Computed values

When HfTe2 in #205 is calculated with DFT-PBEsol, the volume per atom is 29 Å^3/atom.
We ran DFT-PBE on ScInAl2O6 in #146 (uniaxial strain ∥ [0001]: -4.5%, transverse dimensions constant) and found that its mh* (harmonic average over directions) is 0.907 m_0, its energy difference ΔE with respect to the unstrained lattice is 16.97 meV atom⁻¹ and its uniaxial stress (tension positive) is -11.37 GPa.
We ran MACE-MPA-0+D3(BJ) (machine-learned potential) on TeO3 in #167 (+3.38% shear, axes [0001] and [11-20]) (remark: without LO-TO splitting) and found that its highest-frequency Γ mode without LO–TO splitting is 772 cm^-1.
We ran DFT-PBE on ScTaO4 in #36 (6 GPa) and found that its volume per atom is 12 Å^3/atom.
We ran DFT (LDA) on a sheet of VNbS4 (+1% uniaxial strain along a shortest lattice vector) (remark: doubtful) and found that its E_vac − EF is 6.1 eV.
We ran DFT-PBE on ordered Sn0.25Ge0.75C in #156 (at the lattice parameters of SnSi3C4) and found that its calculated band gap is 1.8 eV.
When ScBi3O6 in #146 is calculated with WC, the calculated minimum direct band gap is 2.300 eV.
We ran HSE06@PBE on ordered Cd0.5Hg0.5S in #156 (uniaxial strain ∥ [0001]: +2%, transverse dimensions constant) and found that its calculated minimum direct band gap is 1.073 eV.
When CoAu2O4 in #62 is calculated with DFT (r2SCAN), the maximum site-projected spin moment is 2.650 Bohr magnetons.
When HfSnO4 in #65 (under biaxial strain of +1.6% in the (100) plane, other dimensions fixed) is calculated with DFT (LDA), the mh* (harmonic average over directions) is 1.676 m_0, the energy difference ΔE with respect to the unstrained lattice is 10.73 meV atom⁻¹ and the direction-averaged in-plane stress σip (positive for tension) is 8.906 GPa.
We ran DFT-PBEsol on CuHP2O6 in R32 and found that its ρ is 5.029 g cm⁻³, its mean nearest-neighbour distance is 1.700 angstrom, its cell parameter a is 4.585 angstrom, its c-axis lattice parameter is 12.11 angstrom and its mean distance between the copper site and the 3 closest atoms is 1.861 angstrom.
We ran PET-OMAD-S (machine-learned potential) on Zn5Sn in #155 and found that its lowest q = 0 optical phonon frequency ν_opt (minus sign if imaginary) is -25.67 cm^-1.
When 4H-Ge in #194 (+5.4% shear, axes [1-100] and [11-20]) is calculated with RPBE, the energy difference ΔE with respect to the unstrained lattice is 9.918 meV atom⁻¹ and the τ_shear is 2.341 GPa.
When Rb3Y2P3 in #166 is calculated with PET-OMAD-S (machine-learned potential), the bulk modulus K is 21 GPa.
When ScBiTi2O6 in #146 is calculated with PET-OMat-S (machine-learned potential), the G_VRH is 51.23 GPa, the E_Hill is 138.1 GPa, the elastic stiffness c11 is 267.0 GPa, the elastic stiffness c12 is 150.8 GPa, the elastic stiffness c13 is 119.9 GPa and the elastic stiffness c33 is 145.2 GPa.
When an ultrathin sheet of Sb2STe2 (under an in-plane biaxial strain of +1.2%) is calculated with DFT (r2SCAN), the E_vac − E_CBM is 4.4 eV.
We ran HSE06@PBE on ordered Ga0.5Al0.5N in #160 (R3m ordered phase, 25% dissimilar pairs) and found that its calculated band gap is 3.7 eV.
When Mg2MnGa3 in #63 is calculated with DFT-PBE, the maximum site-projected spin moment is 2.310 Bohr magnetons.
We ran PET-OMAD-S (machine-learned potential) on Ca3AsSb in #25 and found that its G_VRH is 11.26 GPa, its E_Hill is 30.01 GPa, its Hill-averaged Poisson ratio is 0.333, its speed of sound (longitudinal, polycrystalline) is 3.874 km s⁻¹, its S-wave velocity of the polycrystalline material is 1.939 km s⁻¹ and its Debye temperature (elastic) is 197.7 K.
We ran HSE06@PBE on TaO2Br in #131 (4.5 GPa) and found that its calculated minimum direct band gap is 1.776 eV.
When ordered Sn0.2Si0.3Ge0.5 in #119 (+1.5% equibiaxial strain in (100)) is calculated with MACE-MPA-0 (machine-learned potential), the energy difference ΔE with respect to the unstrained lattice is 3.769 meV atom⁻¹ and the direction-averaged in-plane stress σip (positive for tension) is 1.617 GPa.
We ran CHGNet 0.3.0 (machine-learned potential) on α-cristobalite SiO2 in #92 (+2.4% equibiaxial strain in (001)) and found that its volume per atom is 16 Å^3/atom. Experiment gives unstrained SiO2 (P41212) a volume of 14.36 Å³/atom (301 K, diffraction).
We ran hybrid DFT (HSE06) on ZnHF in #216 and found that its calculated band gap is 3.5 eV.
When an ultrathin sheet of WTiSe3Te (under an in-plane biaxial strain of +1.5%) is calculated with DFT-PBEsol, the calculated band gap is 0.0 eV.
We ran DFT-PBEsol on R8 Si in #148 and found that its volume per atom is 18 Å^3/atom. Experimentally, Si (Fd-3m) has a volume of 20.02 Å³/atom (diffraction).
When cubic BaSnO3 in #221 is calculated with HSE06@PBE, the calculated band gap is 2.6 eV. In the lab, it shows a band gap of 3.0 eV.
When CuGaO2 in #36 (5 GPa) is calculated with DFT (LDA) (remark: doubtful), the near-Fermi-level density of states (DOS, window half-width ≈ 0.2 eV) is 0.130 states/eV per atom.
When PbGe in #216 is calculated with DFT (LDA), the bulk modulus K is 47 GPa.
When Ga3Al2Sb3Bi2 in R3m (-2% biaxial strain in the (0001) plane) is calculated with PET-OMat-S (machine-learned potential), the energy difference ΔE with respect to the unstrained lattice is 7.581 meV atom⁻¹ and the direction-averaged in-plane stress σip (positive for tension) is -2.013 GPa.
We ran DFT-PBEsol on LaYO3 in #156 and found that its lowest q = 0 optical phonon frequency ν_opt (minus sign if imaginary) is 119.6 cm^-1, its average high-frequency dielectric constant is 4.709, its n∞ (orientational average) is 2.170 and its optical anisotropy Δn (ne − no) is -0.042.
When Pb2ZrTiO6 in #123 (5 GPa) is calculated with DFT (LDA) (remark: doubtful), the me* is 0.68 m_0.
When La5Bi3 in #193 is calculated with PET-OMAD-S (machine-learned potential), the E_form is -0.8 eV atom⁻¹.